Within GFN1-xTB (tight binding), SnSi5C6 (P3m1) (+2.4% uniaxial strain along [0001]) is found to have an average volume per atom of 11.8 Å^3/atom. Within MACE-MPA-0 (machine-learned potential), lead scandium niobate (P4/mmm, tetragonal) is found to have a lowest Γ-point phonon frequency excluding acoustic modes (imaginary reported as negative) of -208.9 cm^-1. Within rSCAN, zincblende gallium nitride is found to have an average volume per atom of 11.7 Å^3/atom. When GaN (P63mc) is measured, the volume is 11.52 Å³/atom (diffraction). A 2D sheet of As1 Bi3 S1 Se1 Te4 (cell parameters taken from Bi<sub>3</sub>SbSeSTe<sub>4</sub>) was studied in GLLB-SC, where its calculated minimum vertical band gap equals 1.564 eV.